{"formula": "Bi6TeSe5", "sg": "P3m1", "case": "neutral Se-on-Bi antisite (site 1 of 6), 36-atom cell", "xc": "PBE+D3(BJ)", "average outward relaxation of the first-neighbor shell around the defect [Å]": -0.026, "displacement d_max of the most displaced host atom [Å]": 0.063}
{"formula": "ordered WSe₁.₅Te₀.₅", "case": "sheet", "xc": "GGA-PBEsol", "hole effective mass (harmonic mean over directions) [m_0]": 0.465}
{"formula": "FePtNi₂", "sg": "Cmmm", "case": "Pd substituting for Ni (PdNi), x_Pd = 12.5%", "xc": "GGA-PBEsol", "D(E) averaged from about 0.4 eV below to about 0.4 eV above EF [states/eV per atom]": 1.017, "spin polarization ratio near the Fermi energy [%]": -52.16, "total magnetization of the cell [μ_B]": 17.94, "maximum local spin moment [μ_B]": 2.945}
{"formula": "Ge₃SSeTe", "sg": "Cm", "case": "Bi substituting for Ge (BiGe) (next to 3 Se and 3 Te), doped at 1 in 12, biaxially strained by -1.5% in the (112̄0) plane", "xc": "PET-MAD-S 1.6 (machine-learned potential)", "energy of substitution [eV]": 0.22}
{"formula": "GaSb", "sg": "Pa3̄", "case": "(001) face, 11.3 Å thin film", "xc": "GGA-PBE", "mean nearest-neighbor separation [Å]": 2.647, "vertical distance between the film's topmost and bottommost nuclei [Å]": 9.845, "minimum interatomic distance [Å]": 2.617}
{"formula": "Ni₃Sn₄", "sg": "C2/m", "xc": "optB88-vdW", "atomic volume [Å³/atom]": 18.6, "observed": "volume = 17.86 Å³/atom (diffraction)"}
{"formula": "ordered CuGa₀.₅Al₀.₅Se₂", "sg": "I4̄", "case": "neutral vacant Al site (VAl), 40-atom supercell, referenced to the pure elements", "xc": "r²SCAN", "E_form [eV]": 3.42}
{"formula": "Pb₃SSeTe", "sg": "P3m1", "xc": "GGA-PBE", "single-crystal elastic constant C33 [GPa]": 66.59, "single-crystal elastic constant C44 [GPa]": 39.44, "polycrystalline Poisson's ratio ν (Hill average)": 0.257, "longitudinal wave speed cL in a polycrystal [km s⁻¹]": 3.222, "transverse sound velocity vt of the polycrystalline aggregate [km s⁻¹]": 1.844, "θD^el [K]": 194.8}
{"formula": "ordered Si₀.₅Sn₀.₃₇₅Ge₀.₁₂₅", "sg": "P4̄3m", "xc": "GGA-PBE", "B0 [GPa]": 59}
{"formula": "FeSe", "sg": "P6₃/mmc", "xc": "GGA-PBEsol", "magnetic moment [μ_B/atom]": 0.93}
{"formula": "SrIn₂", "sg": "P6₃/mmc", "case": "(101̄0) face, 8.7 Å thin film", "xc": "GGA-PBEsol", "D(E) averaged from about 0.2 eV below to about 0.2 eV above EF [states/eV per atom]": 0.851}
{"formula": "L11 NiCu", "sg": "R3̄m", "case": "(112̄0) face, 3.7 Å thin film", "xc": "MACE-MPA-0 (machine-learned potential)", "surface energy per unit area [J/m2]": 1.97}
{"formula": "W2C", "sg": "P-31m", "case": "neutral W interstitial, 27-atom cell, C-rich", "xc": "MS2", "remark": "doubtful: it includes the strain energy of another functional's geometry", "E_form [eV]": 5.57}
{"formula": "La₄HfZr₂O₁₂", "sg": "R3̄", "xc": "MACE-MPA-0 (machine-learned potential)", "B0 [GPa]": 139}
{"formula": "rock-salt CaO", "sg": "Fm-3m", "case": "(110) surface, 13.7 Å film", "xc": "r²SCAN", "remark": "doubtful: it includes the strain energy of another functional's geometry", "surface energy per unit area [J/m2]": 1.69, "observed": "CaO (Fm-3m): mean surface energy = 1.31 J/m² (298 K, surface enthalpy)"}
{"formula": "FeB-type HfSi", "case": "(010) face, 7.6 Å thin film", "xc": "GGA-PBE", "D(E) averaged from about 0.2 eV below to about 0.2 eV above EF [states/eV per atom]": 0.480}
{"formula": "ordered Al₀.₂₅Ga₀.₇₅Te₀.₅Se₀.₂₅S₀.₂₅", "case": "sheet", "xc": "GGA-PBEsol", "remark": "doubtful", "electron affinity [eV]": 4.13}
{"formula": "hcp Li", "sg": "P63/mmc", "case": "(0001) surface, 10.2 Å film", "xc": "GGA-PBEsol", "D(E) averaged from about 0.2 eV below to about 0.2 eV above EF [states/eV per atom]": 0.521}
{"formula": "Mg₂LaTaO₆", "sg": "R3̄", "case": "(112̄0) face, 8.4 Å thin film", "xc": "GGA-PBEsol", "calculated band-gap energy [eV]": 3.32}
{"formula": "Sc₂YAlO₆", "sg": "Cm", "case": "neutral Y antisite on the Sc site (YSc) (site 1 of 2), supercell size: 30 atoms", "xc": "LDA", "calculated widest DOS gap near the Fermi level EF [eV]": 3.739, "calculated energy separation between the highest filled and lowest empty states [eV]": 3.739}
{"formula": "PbPTe₃", "sg": "R3̄", "case": "sheet, 1-layer", "xc": "HSE06@PBE", "VBM depth below vacuum [eV]": 5.38}
{"formula": "ZrNbFe4", "sg": "F-43m", "case": "neutral Nb-on-Fe antisite, 24-atom cell, from the pure elements", "xc": "GGA-PBE", "E_form [eV]": 0.84}
{"formula": "Mg4AlNbO8", "sg": "I-4", "case": "neutral H interstitial, 28-atom cell", "xc": "GGA-PBEsol", "total magnetization of the cell [μ_B]": 0.926, "maximum local spin moment [μ_B]": 0.564}
{"formula": "Cd₃SSe₂", "sg": "I4̄m2", "case": "(100) face, 4.3 Å thin film", "xc": "r²SCAN", "electron affinity [eV]": 3.70}
{"formula": "NiO₈ICl", "sg": "R3", "case": "sheet, 1-layer", "xc": "rVV10", "remark": "doubtful", "electron affinity [eV]": 7.19}
{"formula": "TiNiGe", "sg": "Pnma", "case": "(001) face, 10.5 Å thin film", "xc": "r²SCAN", "remark": "doubtful: it includes the strain energy of another functional's geometry", "surface energy per unit area [J/m2]": 2.51}
{"formula": "C40 TaGe₂", "xc": "GGA-PBEsol", "D(E) averaged from about 0.2 eV below to about 0.2 eV above EF [states/eV per atom]": 0.365}
{"formula": "MgCdS2", "sg": "P3m1", "case": "(11-20) surface, 8.2 Å film", "xc": "GGA-PBEsol", "electron affinity [eV]": 3.88}
{"formula": "β-NaFeO2-type MgSiN₂", "xc": "PET-OMAD-S (machine-learned potential)", "formation energy from the elements [eV/atom]": -1.31}
{"formula": "Ti₃Hf₂C₂N₃", "sg": "I4/mmm", "xc": "MACE-MPA-0 (machine-learned potential)", "single-crystal elastic constant C44 [GPa]": 152.9, "polycrystalline Poisson's ratio ν (Hill average)": 0.236}
{"formula": "ordered Sn₀.₁₂₅Ge₀.₈₇₅", "sg": "P4̄3m", "xc": "RPBE", "D(E) averaged from about 0.4 eV below to about 0.4 eV above EF [states/eV per atom]": 0.068}
{"formula": "ScB12", "sg": "Fm-3m", "case": "(001) surface, 3.7 Å film", "xc": "r²SCAN+rVV10", "remark": "doubtful: it includes the strain energy of another functional's geometry", "surface energy per unit area [J/m2]": 4.09}